{"compound": "cubic IrSb3", "space_group": "Im-3", "system": "(111) plane strained biaxially by -1.6%", "method": "r²SCAN", "lowest optical phonon at the zone centre (negative if imaginary) [cm⁻¹]": 85.08, "mean lattice thermal conductivity at 300 K [W/(m K)]": 19.16, "lattice thermal conductivity across the c axis at 300 K [W/(m K)]": 19.33, "lattice thermal conductivity along the c axis at 300 K [W/(m K)]": 18.83, "mean lattice thermal conductivity at 300 K with a single isotope of each element [W/(m K)]": 19.36, "measured": "unstrained IrSb3 (skutterudite, Im-3): thermal conductivity 9 W/(m K) (300 K), thermal conductivity 20 W/(m K) (polycrystal, 298 K, hot-pressed), thermal conductivity 16 W/(m K) (298 K, lattice part)"}
{"compound": "tetragonal Na2SrSiO4", "space_group": "I-42m", "method": "HSE06", "volume [Å³ per atom]": 13.2}
{"compound": "rhombohedral Ti2W3", "space_group": "R-3m", "method": "SG4", "density of states within about 0.2 eV of the Fermi level [states/eV per atom]": 1.123}
{"compound": "TaNb5", "space_group": "Cmmm", "system": "on the lattice of TaMo5", "method": "PBEsol", "mean distance to the nearest neighbour [Å]": 2.723, "mean distance from the Nb site to its 8 nearest neighbours [Å]": 2.729}
{"compound": "rhombohedral KSnAs", "space_group": "R3m", "method": "rMS-RPBEl", "volume [Å³ per atom]": 33.4, "measured": "KSnAs (P63mc): volume 31.21 Å³/atom (diffraction)"}
{"compound": "orthorhombic La2AlCd", "space_group": "Cmmm", "method": "vdW-DF3-opt2", "density of states within about 0.4 eV of the Fermi level [states/eV per atom]": 0.824}
{"compound": "Cd2GeSe4", "space_group": "I-4", "method": "SCAN", "electron effective mass [electron masses]": 0.14}
{"compound": "hexagonal ZrO", "system": "uniaxially strained by -0.8% along [1-100]", "method": "LDA", "calculated band gap [eV]": 0.00}
{"compound": "rhombohedral ZnHfN2", "space_group": "R-3m", "method": "PBEsol", "elastic constant C13 [GPa]": 105.5, "elastic constant C33 [GPa]": 330.4, "elastic constant C44 [GPa]": 22.32, "Poisson's ratio (Hill average)": 0.378}
{"compound": "tetragonal FeBi2", "space_group": "I4/mcm", "method": "TM", "calculated band gap [eV]": 0.00}
{"compound": "In4Ga2P3As3", "space_group": "P3m1", "system": "at 4 GPa", "method": "PBEsol", "remark": "without LO-TO splitting", "highest zone-center phonon [cm⁻¹]": 380}
{"compound": "TiNi2", "space_group": "Fd-3m", "system": "+1.6% uniaxial strain along [001], other dimensions held", "method": "LDA", "density of states within about 0.2 eV of the Fermi level [states/eV per atom]": 1.346, "energy relative to the unstrained cell [meV/atom]": 3.095, "uniaxial stress, positive in tension [GPa]": 5.053}
{"compound": "rhombohedral Pb7Si", "space_group": "R3m", "method": "PBEsol", "lowest optical phonon at the zone centre (negative if imaginary) [cm⁻¹]": 13.93}
{"compound": "monoclinic Cu2HgSnSe3Te", "space_group": "Cm", "method": "rVV10", "density of states within about 0.2 eV of the Fermi level [states/eV per atom]": 0.089}
{"compound": "rhombohedral PbZrO3", "space_group": "R-3", "method": "PBEsol", "highest zone-centre vibration of the computed cell [cm⁻¹]": 631.5}
{"compound": "TlBiCl6", "space_group": "P312", "method": "r²SCAN+D3(BJ)", "hole mass (harmonic mean over directions) [m_e]": 1.677}
{"compound": "B2 RhIn", "system": "under biaxial strain of -3% in the (001) plane, other dimensions fixed", "method": "HSE06", "density of states within about 0.2 eV of the Fermi level [states/eV per atom]": 0.305, "mean Fermi velocity [10⁵ m/s]": 6.808, "energy relative to the unstrained cell [meV/atom]": 34.02, "mean in-plane stress, positive in tension [GPa]": -11.95}
{"compound": "Ti2N2O", "space_group": "I4/mmm", "method": "vdW-DF3-opt1", "volume [Å³ per atom]": 14.0}
{"compound": "tetragonal SrMgAgSn2", "space_group": "I-4m2", "method": "PBEsol+D3(BJ)", "volume [Å³ per atom]": 24.5}
{"compound": "hexagonal VSi2", "system": "uniaxially strained by +2.4% along [11-20]", "method": "LDA", "density of states within about 0.2 eV of the Fermi level [states/eV per atom]": 0.572, "energy relative to the unstrained cell [meV/atom]": 7.892, "uniaxial stress, positive in tension [GPa]": 8.493}
{"compound": "Pb2MnI6", "space_group": "P-31m", "method": "LDA", "largest spin moment on one atom [μB]": 4.284, "shear modulus (Hill average) [GPa]": 8.70, "Young's modulus (Hill average) [GPa]": 22.84, "elastic constant C11 [GPa]": 39.59, "elastic constant C12 [GPa]": 15.73, "elastic constant C13 [GPa]": 12.64}
{"compound": "orthorhombic B4AlSb3As2", "space_group": "Imm2", "method": "r²SCAN", "formation energy [eV per atom]": 0.24}
{"compound": "hexagonal Zr3MoC2N2", "space_group": "P-6m2", "method": "r²SCAN", "density of states within about 0.2 eV of the Fermi level [states/eV per atom]": 0.220}
{"compound": "monoclinic IrIn2", "space_group": "C2/m", "system": "under biaxial strain of +4.5% in the (001) plane, other dimensions fixed", "method": "MACE-MPA-0 (machine-learned potential)", "lowest optical phonon at the zone centre (negative if imaginary) [cm⁻¹]": 67.60}